compound, space group, method, volume V after geometry optimisation with a machine-learned force field [Å3/atom], ML-potential energy of formation for structures optimised with the same potential [eV/atom], machine-learned force field energy above the hull of competing phases at MLFF-optimised geometries [meV/atom], measured
RbFeUO5, C2, "the learned potential PET-OMATPES, at its own relaxed structure and not DFT's", 16.30, -2.552, 55, -
CaO7H12, P1, "the learned potential PET-MAD, at its own relaxed structure and not DFT's", 8.65, -1.264, 26, -
Ti2W, I4/mmm, "the learned potential PET-MAD, at its own relaxed structure and not DFT's", 16.68, 0.033, 89, -
K2Na2Lu3FeO8, C2/m, "the learned potential PET-OMATPES, at its own relaxed structure and not DFT's", 13.37, -2.751, 51, -
La2FeGa6, Fm-3m, "the learned potential PET-OMATPES, at its own relaxed structure and not DFT's", 19.96, -0.587, 33, -
LiTiCl4, C2, "the learned potential PET-MAD, at its own relaxed structure and not DFT's", 21.43, -1.899, 60, -
BaPd4Ge, Cmcm, "the learned potential PET-MAD, at its own relaxed structure and not DFT's", 19.04, -0.527, 85, -
Ba4CuO5, P2_1/m, "the learned potential PET-MAD, at its own relaxed structure and not DFT's", 19.37, -2.360, 79, -
LiNiIrO4, Imma, "the learned potential PET-OMATPES, at its own relaxed structure and not DFT's", 10.56, -1.213, 44, -
Cs2MgGe4, F-43m, "the learned potential PET-MAD, at its own relaxed structure and not DFT's", 32.29, -0.253, 28, -
Ti3N4, I4/mmm, "the learned potential PET-MAD, at its own relaxed structure and not DFT's", 10.30, -1.510, 175, -
Cs2Mn3Au12Zn2, R-3m, "the learned potential PET-OMATPES, at its own relaxed structure and not DFT's", 20.64, -0.186, 144, -
Bi7O12, R-3, "the learned potential PET-MAD, at its own relaxed structure and not DFT's", 15.81, -1.176, 30, -
Tl5Co2Cl10, P1, "the learned potential PET-OMATPES, at its own relaxed structure and not DFT's", 30.36, -1.087, 28, -
KTaS3, P6_3mc, "the learned potential PET-MAD, at its own relaxed structure and not DFT's", 25.28, -1.289, 26, -
Rb2TlGaH4, Pmc21, "the learned potential PET-MAD, at its own relaxed structure and not DFT's", 21.68, -0.177, 82, -
La5V3N10, P4mm, "the learned potential PET-OMATPES, at its own relaxed structure and not DFT's", 13.92, -1.438, 37, -
LiCu3Se3, Pmmn, "the learned potential PET-MAD, at its own relaxed structure and not DFT's", 19.86, -0.418, 45, -
PdBi, P2_1/c, "the learned potential PET-MAD, at its own relaxed structure and not DFT's", 21.73, -0.220, 83, PdBi (P63/mmc): volume = 22.04 Å³/atom (diffraction)
ZrNi2Be, P6_3/mmc, "the learned potential PET-OMATPES, at its own relaxed structure and not DFT's", 13.04, -0.405, 57, -
AgMn2O4, Imma, "the learned potential PET-OMATPES, at its own relaxed structure and not DFT's", 11.48, -1.603, 112, -
Cu2Co2O5, C2/m, "the learned potential PET-OMATPES, at its own relaxed structure and not DFT's", 11.92, -0.954, 112, -
KLu2F7, Cmmm, "the learned potential PET-MAD, at its own relaxed structure and not DFT's", 14.49, -4.146, 36, -
Li5GeO4, P-1, "the learned potential PET-MAD, at its own relaxed structure and not DFT's", 9.87, -1.970, 85, -
Gd9O3N7, R3m, "the learned potential PET-OMATPES, at its own relaxed structure and not DFT's", 15.36, -2.251, 61, -
Ti2Ta3HgF2, C2/m, "the learned potential PET-MAD, at its own relaxed structure and not DFT's", 17.02, -1.172, 89, -
KTiAs, P4/nmm, "the learned potential PET-MAD, at its own relaxed structure and not DFT's", 24.88, -0.699, 120, -
U4C2As2O, C2/m, "the learned potential PET-OMATPES, at its own relaxed structure and not DFT's", 18.50, -1.175, 81, -
BaCaGaRuO6, I-4, "the learned potential PET-MAD, at its own relaxed structure and not DFT's", 11.98, -2.139, 114, -
CuCo2F6, C2/m, "the learned potential PET-OMATPES, at its own relaxed structure and not DFT's", 11.16, -2.080, 32, -
Lu2ZrSO8, I-4, "the learned potential PET-MAD, at its own relaxed structure and not DFT's", 11.56, -3.052, 66, -
Ca3Cr2O6, C2/m, "the learned potential PET-OMATPES, at its own relaxed structure and not DFT's", 12.30, -2.821, 70, -